With DFT-PBEsol, we obtain for trigonal NiCoFeMn [P3m1] (remark: doubtful) a max. atomic spin moment m_s of 1.277 μ_B.
Calculations on tetragonal Sn₂FeBaO₆ [P4/mmm] with DFT-PBEsol yield a volume per atom of 13.3 Å³/atom.
With revPBE+D3(BJ), we obtain for rhombohedral Sb₈Te₉ [R3̄m] a volume per atom of 30.8 Å³/atom. Experiment gives it a volume of 31.85 Å³/atom (293 K, diffraction).
With DFT-PBEsol, we obtain for tetragonal NaLaTi₂O₆ (sodium lanthanum titanate) [P4/mmm] a unit-cell parameter a of 3.851 Å, a unit cell dimension c of 7.793 Å, a D_calc of 5.082 g/cm^3, an avg. NN distance r_NN of 2.077 Å, a shortest center-to-vertex distance in the O coordination polyhedron of 1.879 Å and a distance from oxygen to the furthest atom in its first coordination sphere of 2.017 Å.